MoNaLiSe4 (I-4) by DFT (r2SCAN) -> volume 32 Å³/atom
PbZrO4 (I-4m2) by DFT (PBEsol) -> volume 15 Å³/atom
Mo5Nb (Cmmm) by optB88-vdW -> volume 16 Å³/atom
TaS2 (R-3m) by DFT-LDA -> volume 19 Å³/atom; vs experimental value: TaS2 (Fmm2): volume 35.06 Å³/atom (diffraction)
HgCu2SiS2Se2 (Fmm2) by DFT-LDA -> volume 20 Å³/atom
ordered Mg0.5Zn0.5O (P-4m2) by rigid-ion Morse (force field) -> volume 12 Å³/atom
BiCdS2Br (C2/m) by MACE-MPA-0 (machine-learned potential) -> volume 26 Å³/atom; vs experimental value: volume 24.94 Å³/atom (293 K, diffraction)
KNaMg2Bi2 (P4mm) by DFT (r2SCAN) -> volume 31 Å³/atom
MnP-type NiSi (Pnma) by DFT (PBEsol) -> volume 12 Å³/atom; vs experimental value: volume 12.15 Å³/atom (diffraction)
MgNaBN2 (I-4m2), -0.75% [001] uniaxial strain by DFT (PBEsol) -> volume 15 Å³/atom
RhCaSiN (P4/nmm) by HISS+SOC -> volume 15 Å³/atom
CdHg4Se3Te2 (Imm2), +1.6% biaxial strain in the (001) plane by PET-OMat-S (machine-learned potential) -> volume 33 Å³/atom
AlSiP (R3m) by PET-MAD-S 1.6 (machine-learned potential) -> volume 21 Å³/atom
GaCuRh2 (Fm-3m) by mBEEF -> volume 13 Å³/atom
In3Ta2HfTi6 (Cmmm) by hybrid DFT (HSE06) -> volume 19 Å³/atom
La3BiS3 (C2/m) by SevenNet-l3i5+D3(BJ) (machine-learned potential) -> volume 33 Å³/atom
Pd2VHfSi4 (P4/mmm) by DFT (PBEsol) -> volume 14 Å³/atom
RuAl7 (P2/m) by SCAN -> volume 15 Å³/atom
Cd2Cs2SSe2 (C2/m), ε_biax = +2% in the (100) plane by DFT (PBEsol) -> volume 33 Å³/atom
EuMn2As2 (P-3m1) by DFT (PBEsol) (remark: not the ground state) -> volume 18 Å³/atom
Ga5Rh4Ru (P4/mmm) by DFT (PBEsol) -> volume 13 Å³/atom
Al2ScRb3Sb3H3 (R3) by DFT (PBEsol) -> volume 28 Å³/atom
zinc-blende MgSe by r2SCAN+rVV10 -> volume 26 Å³/atom
SnLi2O3 (C2/c) by DFT (PBEsol) -> volume 12 Å³/atom